{"compound": "hexagonal AuPbSn", "space_group": "No. 186", "method": "r²SCAN+rVV10", "formation energy from the elements [eV/atom]": -0.05}
{"compound": "tetragonal NpGe3", "space_group": "No. 123", "method": "r2SCAN", "formation energy from the elements [eV/atom]": -0.36}
{"compound": "cubic LaRu3C", "space_group": "No. 221", "method": "r2SCAN", "formation energy from the elements [eV/atom]": -0.05}
{"compound": "tetragonal Sc3CO2", "space_group": "No. 139", "method": "r2SCAN", "formation energy from the elements [eV/atom]": -2.49}
{"compound": "Ti3Ge2N4", "space_group": "P63/mmc", "method": "r2SCAN", "formation energy from the elements [eV/atom]": -0.99}
{"compound": "monoclinic CdCl2", "space_group": "No. 12", "method": "r²SCAN+D4", "formation energy from the elements [eV/atom]": -1.39, "observed": "CdCl2 (R-3m): formation enthalpy -389 kJ/mol (298 K)"}
{"compound": "tetragonal CdClF", "space_group": "No. 129", "method": "r²SCAN+D4", "formation energy from the elements [eV/atom]": -1.90}
{"compound": "tetragonal YIr4B4", "space_group": "No. 86", "method": "r2SCAN", "formation energy from the elements [eV/atom]": -0.62}
{"compound": "tetragonal Bi2MgO6", "space_group": "No. 136", "method": "r2SCAN", "formation energy from the elements [eV/atom]": -1.39}
{"compound": "tetragonal Mo2AlB2", "space_group": "No. 127", "method": "PBEsol", "formation energy from the elements [eV/atom]": -0.51}
{"compound": "orthorhombic CsSc4Ru2Te", "space_group": "No. 63", "method": "PBE", "formation energy from the elements [eV/atom]": -0.68}
{"compound": "marcasite-type RuSb2", "method": "r²SCAN+rVV10", "formation energy from the elements [eV/atom]": -0.30, "observed": "formation enthalpy -50.4 kJ/mol (give or take 0.016, by direct synthesis calorimetry)"}
{"compound": "Ti2Nb2CuZn", "space_group": "P4mm", "method": "r2SCAN", "formation energy from the elements [eV/atom]": -0.09}
{"compound": "CaSn2P2", "space_group": "R-3m", "method": "r²SCAN+rVV10", "formation energy from the elements [eV/atom]": -0.61}
{"compound": "tetragonal YBi2O4Br", "space_group": "No. 123", "method": "r2SCAN", "formation energy from the elements [eV/atom]": -2.17}
{"compound": "CaMgCl4", "space_group": "P2/m", "method": "r²SCAN+rVV10", "formation energy from the elements [eV/atom]": -2.48}
{"compound": "orthorhombic K2PtAs2", "space_group": "No. 63", "method": "r²SCAN+rVV10", "formation energy from the elements [eV/atom]": -0.60}
{"compound": "alpha-PtO2", "space_group": "No. 164", "method": "r²SCAN+D4", "formation energy from the elements [eV/atom]": -0.59, "observed": "PtO2 (phase not stated): formation enthalpy -133.98 kJ/mol (298 K)"}
{"compound": "AgAlO2", "space_group": "Pna21", "method": "r2SCAN", "formation energy from the elements [eV/atom]": -2.10}
{"compound": "tetragonal ordered Mg0.5Zn0.5S", "space_group": "No. 122", "method": "r2SCAN", "formation energy from the elements [eV/atom]": -1.30}
{"compound": "Nb3SCl7", "space_group": "P3m1", "method": "r²SCAN+rVV10", "formation energy from the elements [eV/atom]": -1.66}
{"compound": "tetragonal RaCaSbH", "space_group": "No. 129", "method": "r2SCAN", "formation energy from the elements [eV/atom]": -0.98}
{"compound": "orthorhombic NdPtSn", "space_group": "No. 62", "method": "r2SCAN", "formation energy from the elements [eV/atom]": -1.14}
{"compound": "orthorhombic BiIrWO6", "space_group": "No. 33", "method": "r2SCAN", "formation energy from the elements [eV/atom]": -1.59}